Calculated properties

[r2SCAN+rVV10] ordered InSe0.25S0.75 (Cc): pressure derivative of the average refractive index (dn/dP) = 191.93 10⁻³ per GPa, stress-optical constant C_max = 133.43 per TPa, highest AO figure of merit for longitudinal acoustic waves = 1083.3 10⁻¹⁵ s³/kg, max. Brillouin FOM (n⁷p²/ρv) = 6811 10⁻⁹ m² s/kg
[r2SCAN+U] NiCo2(AsO4)2 (P2_1/c): K0 = 95 GPa
[r2SCANh] copper tantalum oxide (CuTa3O8) (P2_1/c) (remark: without LO-TO splitting): highest Γ-point phonon frequency = 924 cm⁻¹
[r2SCAN+U] Ca2CuNi2V3O12 (Iba2) (remark: the magnetic order is undecided): net spin moment = 0.00 μ_B/atom
[r2SCAN+U] copper magnesium oxide (CuMg4O5) (I4/m): calculated minimum direct band gap = 1.49 eV
[r2SCAN+U] VO (P63/mmc): energy of the FM state above the lowest magnetic order (collinear or noncollinear) = 508 meV per magnetic atom
[r²SCAN] Ca8FeGe (P4/nmm): enthalpy of formation = -0.11 eV/atom
[r2SCAN+rVV10] hafnium tantalum telluride (HfTa2Te2) (I4mm): volumetric mass density = 11.49 g/cm^3, energy relative to competing phases = 133 meV per atom, E_coh = 6.13 eV/atom, N(EF) = 0.36 per eV per atom
[r2SCAN+rVV10] mercury gallium telluride (HgGa2Te2) (P-6m2): volume = 31.3 Å3/atom
[PBE0] hafnium silicate (P6_422): volume = 18.8 Å3/atom [lab value: HfSiO4 (I41/amd): volume 10.73 Å³/atom (diffraction)]
[r2SCAN+U with the gap of HSE06, with independent particles] lithium copper oxide (LiCuO2) (R-3m): film extinction coefficient at 365 nm = 2.02, refractive index n of the film at 365 nm = 3.99
[G0W0 with spin-orbit coupling] zinc beryllium telluride (ZnBeTe2) (I-42d): calculated band gap = 2.88 eV
[r²SCAN] tantalum tungsten boride (Ta2W2B) (Cmcm), (111) face: E_surf = 3.28 J/m2
[r2SCAN+DMFT on the frontier bands at 600 K] Ba3CdCo2O6 (C2), bands: r2scan, kelvin: 600: instantaneous local moment √⟨m_z²⟩ from DMFT for the frontier bands = 2.98 μ_B
[r²SCAN] strontium magnesium oxide (SrMg2O3) (Immm), (001) face: E_surf = 1.17 J/m2
[an index that was given by hand] gallium aluminum sulfide (GaAlS3) (Cc), gap: HSE06, wavelength: 193, period: 100, width: 30, height: 150 (remark: with an index that was given by hand): extinction ratio of the wire grid at 193 nm = 57.8 dB, wire-grid transmittance T at λ = 193 nm = 28 %, refractive index n of the film at 193 nm = 2.22, film extinction coefficient at 193 nm = 1.18
[r²SCAN] TlPbBi2NiNb3O13 (P1): K0 = 95 GPa
[r²SCAN] Be7SiN6 (P-4m2): volumetric mass density = 2.86 g/cm^3, energy relative to competing phases = 79 meV per atom, E_coh = 5.48 eV/atom
[HSE06 with spin-orbit coupling] germanium monosulfide (Cmcm): calculated band gap = 0.39 eV [lab value: GeS (orthorhombic layered, Pnma): band gap 1.69 eV (80 K, optical absorption)]
[r²SCAN] CaRhIr intermetallic (P4_122): net spin moment = 0.18 μ_B/atom
[HSE06] PtRh2O5 (C2/c): enthalpy of formation = -0.64 eV/atom
[r²SCAN] cesium bismuth antimonide (Cs4BiSb3) (P2_1): largest eigenvalue of κ_lat (r2SCAN, phonon BTE, T = 300 K) = 0.37 W m⁻¹ K⁻¹
[r²SCAN] lanthanum tungsten oxide (La2WO6) (P31c), (0001) face (remark: may be polar): E_surf = 1.62 J/m2
[r2SCAN+rVV10] hexagonal Li2O2 (P63/mmc): volume = 7.9 Å3/atom [lab value: volume 8.47 Å³/atom (diffraction)]